Computed values

| Formula | Space group | System | experiment | Functional | Remark | Result |
|---|---|---|---|---|---|---|
| Ag2CuAl | P2/m | - | - | DFT (PBEsol) | - | volume per atom 14.9 Å³/atom |
| shandite-type Pd3Pb2S2 | - | under uniaxial strain of -1% in the [11-20] direction | - | DFT (PBEsol) | - | E_strain 0.357 meV/atom; uniaxial stress (+ tensile, − compressive) -0.562 GPa |
| Si8CGe7 | C2 | - | - | GLLB-SC | - | harmonic average of the effective mass of holes over crystal directions 0.236 m_e |
| hexagonal VReS2Te2 | P-6m2 | under an applied pressure of 1 GPa | - | r2SCAN+rVV10 | - | density of states N(E) averaged over approximately E_F ± 0.2 eV 0.387 states/eV per atom; spin polarization near the Fermi level -13.80 %; largest atomic spin magnetic moment 1.005 μ_B |
| monoclinic wolframite ScNbO4 | - | +2% (001) biaxial strain, out-of-plane dimension fixed | - | r2SCAN meta-GGA | - | E_strain 10.77 meV/atom; mean in-plane stress (negative in compression) 7.593 GPa |
| CaSn3Se2S2 | P4/mmm | +1% biaxial strain in the (001) plane | - | DFT-LDA | - | E_strain 2.401 meV/atom; mean in-plane stress (negative in compression) 1.543 GPa |
| CuAlSSe | R3m | - | - | DFT-LDA | - | enthalpy of formation -0.71 eV per atom |
| BiSb5Se9 | - | sheet, +0.8% uniaxial strain in its plane, at right angles to a shortest lattice vector | - | WC | doubtful | harmonic average of the effective mass of holes over crystal directions 0.828 m_e |
| rhombohedral MnSnSe3 | R3 | ferromagnetic order | - | HSE06 hybrid DFT | - | theoretical energy gap 0.00 eV |
| trigonal ordered Mg0.5Zn0.5O | P3m1 | (0001) biaxial strain, ε = +1.5% | - | DFT (PBE) | - | cell parameter a 3.349 Å; lattice parameter c 5.122 Å; mass per unit volume 4.060 g cm⁻³; nearest-neighbor distance averaged over all atoms 2.007 Å; shortest Zn–X distance (X in the first shell) 2.016 Å; maximum first-shell bond length around zinc 2.020 Å |
| HfWN2 | P-6m2 | - | - | PET-OMat-S (machine-learned potential) | - | enthalpy of formation -0.83 eV per atom |
| tetragonal CdPbO2 | P4mm | - | - | PBE+D3(BJ) | - | enthalpy of formation -0.94 eV per atom |
| tetragonal Ti2Ag | I4/mmm | ε = +3% along [110], all other strain components zero | - | DFT-LDA | without LO-TO splitting | maximum zone-center phonon frequency (no LO-TO splitting) 292 cm-1 |
| trigonal TiPt4Te6Se4 | P3m1 | (0001) biaxial strain, ε = +1.2% | - | rev-vdW-DF2 | - | volume per atom 23.9 Å³/atom |
| tetragonal NaLiGa2Te4 | P-42_1m | - | - | MS2 | doubtful: it includes the strain energy of another functional's geometry | total energy with respect to the I-4-ordered phase 124.3 meV/atom |
| trigonal Ge3As4 | P31c | - | - | MACE-MPA-0 (machine-learned potential) | without LO-TO splitting | maximum zone-center phonon frequency (no LO-TO splitting) 256 cm-1 |
| monoclinic Sn2Ge3SiN8 | C2/m | - | - | DFT (PBEsol) | - | enthalpy of formation -0.13 eV per atom |
| zircon (ZrSiO4) | - | under uniaxial strain of -0.75% in the [001] direction | - | DFT (PBEsol) | doubtful | average electron effective mass 2.76 m_e |
| Ir7Ni | C2/m | +2.4% biaxial strain in the (100) plane | - | GFN1-xTB (tight binding) | - | E_strain 17.53 meV/atom; mean in-plane stress (negative in compression) 6.710 GPa |
| tetragonal ZnGaAl | P4mm | - | - | DFT (PBEsol) | - | cell parameter a 2.788 Å; lattice parameter c 6.529 Å; mass per unit volume 5.304 g cm⁻³; nearest-neighbor distance averaged over all atoms 2.672 Å |
| Ag2HgI4 | I-4 | +2.4% biaxial strain in the (001) plane | unstrained Ag2HgI4 (I-4): a = 6.29, c = 12.55 Å (powder), density = 6.02 g/cm³ | DFT (PBEsol) | - | cell parameter a 6.457 Å; lattice parameter c 12.24 Å; mass per unit volume 6.014 g cm⁻³; nearest-neighbor distance averaged over all atoms 2.801 Å; shortest Ag–X distance (X in the first shell) 2.795 Å; maximum first-shell bond length around silver 2.800 Å |
| Ru3Sb | Pm-3m | - | - | r2SCAN meta-GGA | - | volume per atom 15.1 Å³/atom |
| tetragonal AlAg | P4/mmm | - | - | DFT (PBE) | - | bulk modulus B_0 87 GPa |
| monoclinic Mg3Zn3W2N8 | Pm | (001) biaxial strain, ε = +1.5% | - | DFT (PBEsol) | - | maximum first-shell bond length around magnesium 2.134 Å; strain component in the direction normal to (001) -1.315 % |